Cs3Lu3Hf2S10 (Cm); r2SCAN+rVV10; net magnetic moment μ 0.0 μB per atom
Pd5InP (P4/mmm); phonons alone in PBEsol, at 300 K; electron mean free path λ (300 K) 28.7 nm
SrSb2O2(CO3)2 (Ccc2, No. 37); DFT (PBEsol); net magnetic moment μ 0.0 μB per atom
half-Heusler titanium cobalt antimonide; DFT (r2SCAN); volume per atom 17 Å³/atom
Ag2ZnCl6 (C2, No. 5); r2SCAN+rVV10; volume per atom 23 Å³/atom
Li2AuAl (F-43m); DFT (r2SCAN); minimum plasma energy over polarizations 7.89 eV; solar absorption efficiency of a flat surface 15 %; −ε1/ε2 at 633 nm 4.90; reflectance R at λ = 633 nm 91 %; light transmittance τv of a layer of thickness 10 nm under daylight illumination 59 %; polarization contrast in reflectance at 633 nm 0 points
ordered Rb0.5Na0.5TaO3 (R3m, No. 160); DFT-LDA; mass density 7.60 g/cm^3
La2MgTiO6 (P21/m); DFT (r2SCAN); volume per atom 12 Å³/atom; vs measured: La2MgTiO6 (P21/c): volume 12.10 Å³/atom (diffraction)